crystal	symmetry	case	theory	volume [Å³ per atom]	experiment
HfZrO4	R-3m	-	SevenNet-l3i5 (machine-learned potential)	11.1	-
CuMnO2	P-1	+1.5% biaxial strain in the (001) plane	MACE-MPA-0 (machine-learned potential)	12.6	unstrained CuMnO2 (C2/m): volume 11.38 Å³/atom (diffraction)
GeSi4C5	R3m	-	rev-vdW-DF2	10.8	-
Au2K2I3Cl3	Fmm2	-	DFT-PBE	38.0	-